{"formula": "Al₂Se₃ (aluminum selenide)", "sg": "R-3m", "xc": "HSE06+D3", "computed lowest direct bandgap [eV]": 1.889, "expt.": "Al2Se3 (defect wurtzite, P63mc): band gap 3.1 eV (300 K)"}
{"formula": "Li₃Tl intermetallic", "sg": "Fm-3m", "xc": "r²SCAN", "remark": "without LO-TO splitting", "highest phonon wavenumber at q = 0 (without LO–TO splitting) [cm^-1]": 348}
{"formula": "GaAl2SbP2", "sg": "Cm", "xc": "PBEsol", "formation energy [eV/atom]": -0.34}
{"formula": "Ti2MoAl", "sg": "P4/mmm", "xc": "PBEsol", "density of states within about 0.2 eV of the Fermi energy [states/eV per atom]": 0.660, "average Fermi velocity [10⁵ m/s]": 3.559, "Voigt–Reuss–Hill shear modulus [GPa]": 61.93, "Young's modulus E in the Hill approximation [GPa]": 162.8, "second-order elastic constant C11 [GPa]": 241.1, "second-order elastic constant C12 [GPa]": 113.1}
{"formula": "Ag₄AuSn intermetallic", "sg": "C2", "case": "-2.4% uniaxial deformation along [001]", "xc": "r²SCAN", "remark": "without LO-TO splitting", "highest phonon wavenumber at q = 0 (without LO–TO splitting) [cm^-1]": 159}
{"formula": "AlB2-type HfB2", "sg": "P6/mmm", "xc": "r2SCAN+SOC", "volume [Å³ per atom]": 9.9, "expt.": "volume 9.90 Å³/atom (diffraction)"}
{"formula": "AlAsO₄", "sg": "Cmcm", "xc": "PBEsol", "Voigt–Reuss–Hill shear modulus [GPa]": 72.40, "Young's modulus E in the Hill approximation [GPa]": 178.2, "Hill-averaged Poisson ratio": 0.230, "longitudinal sound speed in the polycrystalline material [km s⁻¹]": 6.896, "isotropic aggregate V_S [km s⁻¹]": 4.082}
{"formula": "InAlAsSb", "sg": "Pmm2", "xc": "HSE06", "computed lowest direct bandgap [eV]": 0.758}
{"formula": "La₃YO₄F₄", "sg": "I4mm", "xc": "r²SCAN", "remark": "doubtful", "electron band mass [m₀]": 2.31}
{"formula": "GePb₂Te₃", "sg": "P-3m1", "case": "under 6 GPa", "xc": "PET-OMAD-S (machine-learned potential)", "remark": "without LO-TO splitting", "highest phonon wavenumber at q = 0 (without LO–TO splitting) [cm^-1]": 163}
{"formula": "HfTiV₂Ge₂ (hafnium titanium vanadium germanide)", "sg": "I4mm", "xc": "HSE06", "density of states within about 0.4 eV of the Fermi energy [states/eV per atom]": 0.410}
{"formula": "PbTe (lead telluride)", "sg": "P2₁/m", "case": "under 1.5 GPa", "xc": "M06-SX", "computed VBM–CBM gap [eV]": 1.20, "expt.": "PbTe (Fm-3m) at ambient pressure: band gap 0.31 eV (direct)"}
{"formula": "In₄AlAsBi₄", "sg": "R3m", "xc": "PET-MAD-S 1.6+D3(BJ) (machine-learned potential)", "remark": "without LO-TO splitting", "highest phonon wavenumber at q = 0 (without LO–TO splitting) [cm^-1]": 289}
{"formula": "Cu₃Au₂Sn intermetallic", "sg": "C2/m", "xc": "PBEsol", "volume [Å³ per atom]": 15.2}
{"formula": "KRb₂BiF₆ (potassium rubidium bismuth fluoride)", "sg": "R3", "xc": "PBEsol", "remark": "doubtful: the cell and its end members may not have kept one structure", "mixing energy relative to Rb₃BiF₆ and K₃BiF₆ in the R3 structure [meV atom⁻¹]": 1.043}
{"formula": "NaScTe₂ (sodium scandium telluride)", "sg": "P-3m1", "xc": "PBEsol", "formation energy [eV/atom]": -1.18}